{"formula": "(10-10)-oriented wurtzite CdTe surface", "case": "thickness t = 11.9 Å", "xc": "HSE03", "ionisation energy [eV]": 5.6, "experiment": "CdTe (phase not stated): ionisation energy = 5.78 eV (photothreshold)"}
{"formula": "orthorhombic Nb2S5", "sg": "Pmmn", "case": "freestanding sheet, 1 ML", "xc": "r2SCAN+D3(BJ)", "ionisation energy [eV]": 6.9}
{"formula": "(100)-oriented tetragonal ZrO2 surface", "sg": "P42/nmc", "case": "thickness t = 7.2 Å", "xc": "revTPSS", "ionisation energy [eV]": 5.8}
{"formula": "rutile TiO2", "sg": "P42/mnm", "case": "(110) surface, 6.4 Å film", "xc": "rVV10", "ionisation energy [eV]": 7.6, "experiment": "ionisation energy = 8 eV ((110) face)"}
{"formula": "tetragonal Ge2CO2", "sg": "I-4m2", "case": "freestanding sheet, thickness of 5 layers", "xc": "PBEsol+D3(BJ)", "ionisation energy [eV]": 7.4}
{"formula": "(001)-oriented orthorhombic HfO2 surface", "sg": "Pbca", "case": "thickness t = 15.1 Å", "xc": "MS2", "ionisation energy [eV]": 7.3}
{"formula": "SiS2", "case": "freestanding sheet", "xc": "HSE06@PBE", "ionisation energy [eV]": 6.2}
{"formula": "(11-20)-oriented trigonal GaAlNP surface", "sg": "P3m1", "case": "thickness t = 5.3 Å", "xc": "LDA", "ionisation energy [eV]": 5.7}
{"formula": "rhombohedral Ga2SeS", "sg": "R3m", "case": "freestanding sheet, 1 ML", "xc": "PBE", "remark": "doubtful", "ionisation energy [eV]": 5.7}
{"formula": "(010)-oriented orthorhombic CsRbSiBrI5 surface", "sg": "Imm2", "case": "thickness t = 11.9 Å", "xc": "HSE06@PBE", "ionisation energy [eV]": 6.1}
{"formula": "(110)-oriented tetragonal SiO2 surface", "sg": "I-4", "case": "thickness t = 6.3 Å", "xc": "PBE+D3(BJ)", "ionisation energy [eV]": 8.2, "experiment": "SiO2 (amorphous): ionisation energy = 9.4 eV"}
{"formula": "2H-SiC", "sg": "P63mc", "case": "(10-10) surface, 10.7 Å film, hydrogen-capped", "xc": "RPBE", "ionisation energy [eV]": 4.9}
{"formula": "wurtzite AlAs", "sg": "P63mc", "case": "(10-10) surface, 10.5 Å film", "xc": "HSE03", "ionisation energy [eV]": 5.7, "experiment": "AlAs (F-43m): ionisation energy = 6 eV"}
{"formula": "GaAlP2", "sg": "P3m1", "case": "(11-20) surface, 5.8 Å film", "xc": "optB88-vdW", "ionisation energy [eV]": 5.8}
{"formula": "Mg2Si", "sg": "Fm-3m", "case": "(110) surface, 11.2 Å film", "xc": "SCAN", "ionisation energy [eV]": 4.1}
{"formula": "(11-20)-oriented rhombohedral BiAlO3 surface", "sg": "R3c", "case": "thickness t = 8.0 Å", "xc": "PBE+D4", "ionisation energy [eV]": 5.7}
{"formula": "12R-PbI2", "case": "freestanding sheet, 1 ML", "xc": "LDA", "ionisation energy [eV]": 6.6}
{"formula": "2H-WS2", "case": "freestanding sheet, thickness of 2 layers", "xc": "PW91", "ionisation energy [eV]": 5.4, "experiment": "WS2 (R3m): ionisation energy = 5.74 eV (film, 1 layer)"}
{"formula": "monoclinic BiSbBr6", "sg": "C2", "case": "freestanding sheet, thickness of 2 layers", "xc": "revPBE+D3(BJ)", "ionisation energy [eV]": 6.6}
{"formula": "CdPb2Br6", "case": "sheet", "xc": "PBEsol", "ionisation energy [eV]": 6.8}
{"formula": "monoclinic Sn3S4Se2", "sg": "C2/m", "case": "freestanding sheet, thickness of 2 layers", "xc": "rVV10", "ionisation energy [eV]": 6.2}
{"formula": "(11-20)-oriented trigonal Al2NP surface", "sg": "P3m1", "case": "thickness t = 8.7 Å", "xc": "r2SCAN", "ionisation energy [eV]": 5.2}
{"formula": "Sn5S7Se3", "case": "freestanding sheet", "xc": "rSCAN", "remark": "doubtful", "ionisation energy [eV]": 6.6}
{"formula": "(001)-oriented tetragonal LiAlO2 surface", "sg": "P41212", "case": "thickness t = 6.3 Å", "xc": "HSE06@PBE", "ionisation energy [eV]": 7.7}